Simulation summary

NbMo$_5$ intermetallic, (100) thin film, thickness ≈ 8 Å, indexed as {111} in the underlying cubic cell, W substituted for the outermost Mo by r²SCAN+SOC -> theoretical band gap E$_g$ 0.00 eV
rutile-type silicon dioxide (100) surface, 18.9 Å thick film by BKS (force field) -> surface energy σ 3.05 J/m^2; vs experimental value: SiO2 (phase not stated): mean surface energy 0.2577 J/m² (powder, filler surface in air, sum of dispersion and polar components, gravimetric wetting measurement)
Hf$_2$CoAuSn$_2$ intermetallic [R3m], point defect $\mathrm{v_{Hf}}^{0}$ (4-fold site), supercell size: 24 atoms, reference: pure elements by PBE (remark: doubtful: it includes the strain energy of another functional's geometry) -> E$_{form}$ 3.32 eV
cinnabar mercuric telluride (10-10) surface, 14.3 Å thick film by HSE06@PBE -> theoretical band gap E$_g$ 0.82 eV; vs experimental value: bulk HgTe (F-43m): band gap 0.0 eV (300 K)
CuPtAsS$_2$ [Cmc2$_1$] by r²SCAN (remark: doubtful: the average over energy may be far from the value at the Fermi level itself, and can even change the other way) -> density of states N(E) averaged over approximately E$_F$ ± 0.4 eV 0.181 states/eV per atom
L10 CoNi [P4/mmm], (110) surface, 6.9 Å film by PBEsol -> mean NN distance 2.368 Å, film thickness (nucleus to nucleus) 5.056 Å, minimum atomic pair distance r$_{min}$ 2.352 Å
HfSeTe [P3m1], 2D slab, 1 monolayer by PBE+D3(BJ) -> enthalpy of formation -0.95 eV per atom
SrAu5 [P6/mmm] by PET-OMat-S (machine-learned potential) -> average volume per atom 21.9 Å³ per atom; vs experimental value: volume 21.10 Å³/atom (diffraction)
CrSi2-type tantalum digermanide, point defect $\mathrm{Zn_{Ge}}$, dopant: Zn, 5.56% by PBEsol -> a-axis length 4.928 Å, c-axis length 6.760 Å, average of the 10 shortest interatomic distances from the doping site 2.760 Å, relative variation of the volume per atom -0.297 %
chalcopyrite ZGP [I-42d], point defect $\mathrm{v_{P}}^{0}$, 32-atom supercell by r²SCAN -> average displacement of first-nearest-neighbor atoms away from the defect site 0.060 Å, maximum host-atom displacement Δr$_{max}$ 0.398 Å
MoWGeSi$_3$ (010) surface [Amm2], 4.6 Å thick film by PBEsol -> mean NN distance 2.528 Å, film thickness (nucleus to nucleus) 2.936 Å, minimum atomic pair distance r$_{min}$ 2.493 Å
GaAlN$_2$ (gallium aluminum nitride) [P3m1], point defect $\mathrm{O_{N}}$ (next to 4 Al), dopant: O, 25% by PBEsol (remark: doubtful: the moment doesn't fit the electron count, so bands are partly filled on this k-mesh) -> total magnetization of the cell 0.514 Bohr magnetons, largest local spin magnetic moment μ$_{spin}$ 0.062 Bohr magnetons
YScN$_2$ (yttrium scandium nitride) [P4/mmm], (110) surface, 9.4 Å thick film by PW91 -> E$_{vac}$ − E$_{VBM}$ 3.14 eV
W$_3$GeSi$_5$ [Cm], point defect $\mathrm{Ga_{Si}}$ (site 5 of 5), substituted fraction x = 1/15 by PBE -> density of states N(E) averaged over approximately E$_F$ ± 0.4 eV 0.194 states/eV per atom
InGaSb$_2$ (indium gallium antimonide) [Cm], point defect $\mathrm{Se_{Sb}}$ (next to 1 Ga and 3 In), biaxially strained by +2% in the (11-20) plane ({110} in cubic notation), substituted fraction 1/18 by PBE+D4 (remark: doubtful: it includes the strain energy of another functional's geometry) -> ΔE$_{sub}$ -0.41 eV
Al5Ga3Te2Se3S3 [P3m1] by PET-OMat-S+D3(BJ) (machine-learned potential) -> Voigt–Reuss–Hill shear modulus 18.56 GPa, Young's modulus (Voigt–Reuss–Hill average) 46.33 GPa, single-crystal elastic constant C11 88.13 GPa, single-crystal elastic constant C12 21.89 GPa, single-crystal elastic constant C13 10.93 GPa, single-crystal elastic constant C33 38.03 GPa